Simulation summary

sX-LDA run on ScRbGeBr₆ (P312, #149), (112̄0) face, film thickness 10.5 Å finished: calculated band gap = 3.6 eV
r2SCAN+SOC run on intermetallic Pt₂Ag₃ (R3̄m, #166), (101̄1) face, film thickness 7.2 Å finished: calculated band gap = 0.0 eV
mTASK run on beryllium cadmium sulfide BeCd₄S₅ (I4̄, #82) finished: calculated band gap = 3.4 eV
HSEsol run on magnesium cadmium mercury selenide Mg₂CdHgSe₄ (P3m1, #156) finished: calculated band gap = 1.3 eV
r2SCAN+D3(BJ)-ATM+SOC run on intermetallic HfV₂Ga₄ (I4/mmm, #139), (1 0 1) face, film thickness 12.0 Å finished: calculated band gap = 0.0 eV [observed: bulk HfV2Ga4 (I4/mmm): band gap = 0 eV (a metal, no gap)]
HSE run on PdTeSe (P2₁/m, #11), (0 1 0) face, film thickness 9.8 Å finished: calculated band gap = 0.0 eV
BEEF-vdW run on cobalt silicide Co₃Si (Cmcm, #63), (0 1 0) face, film thickness 7.3 Å finished: calculated band gap = 0.0 eV [observed: bulk Co3Si (phase not stated): band gap = 0 eV (metallic, no gap)]
HSE run on filled beta-Mn-type Pt₂Mo₃N finished: calculated band gap = 0.0 eV
HSE run on InAg₂Se₂S (Cc, #9) finished: calculated band gap = 0.0 eV
GGA-PBEsol run on intermetallic V₇Ir (Im3̄m, #229) finished: calculated band gap = 0.0 eV
HSE06+D3(BJ) run on zirconium ditelluride (R3̄m, #166), nanosheet, N = 4 layers finished: calculated band gap = 0.0 eV
HSEsol run on potassium thallium oxide KTlO (C2/m, #12), (0 1 0) face, film thickness 3.6 Å finished: calculated band gap = 2.5 eV
WC run on LaPd4Sn2 (P42/mnm) finished: calculated band gap = 0.0 eV
HSEsol run on Zn2GeTe4 (I-42m) finished: calculated band gap = 1.3 eV
HSE run on InGa2P2Sb (Imm2), (100) surface, 8.1 Å film finished: calculated band gap = 1.4 eV
HISS run on intermetallic HfTi₆Sn₄ (R3̄m, #166), (101̄1) face, film thickness 9.5 Å finished: calculated band gap = 0.0 eV
GGA-PBEsol run on intermetallic Ni₂Cu (C2/c, #15), (0 0 1) face, film thickness 8.1 Å finished: calculated band gap = 0.0 eV
HSEsol run on lanthanum manganese iron silicide LaMnFeSi₂ (I4̄m2, #119), (1 0 0) face, film thickness 7.9 Å finished: calculated band gap = 0.0 eV
optB86b-vdW run on intermetallic LaPtPdIn (P6₃mc, #186), (101̄0) face, film thickness 8.0 Å finished: calculated band gap = 0.0 eV
GGA-PBEsol run on indium tin bismuth antimonide In₂Sn₂BiSb (P4̄m2, #115) finished: calculated band gap = 0.0 eV
HSE run on Co₂CaSi₂N (I4/mmm, #139), (1 0 0) face, film thickness 5.5 Å finished: calculated band gap = 0.0 eV
GGA-PBEsol run on Cu3Au-type Ni₃Mn, (3 1 1) face, film thickness 5.3 Å finished: calculated band gap = 0.0 eV [observed: bulk Ni3Mn (ordered fcc, Pm-3m): band gap = 0 eV (metallic, no gap)]
GGA-PBEsol run on tin cadmium mercury sulfide Sn₄CdHg₃S₈ (P3̄m1, #164) finished: calculated band gap = 0.0 eV
r²SCAN run on RbAuTe (P63/mmc), (11-20) surface, 9.4 Å film finished: calculated band gap = 2.1 eV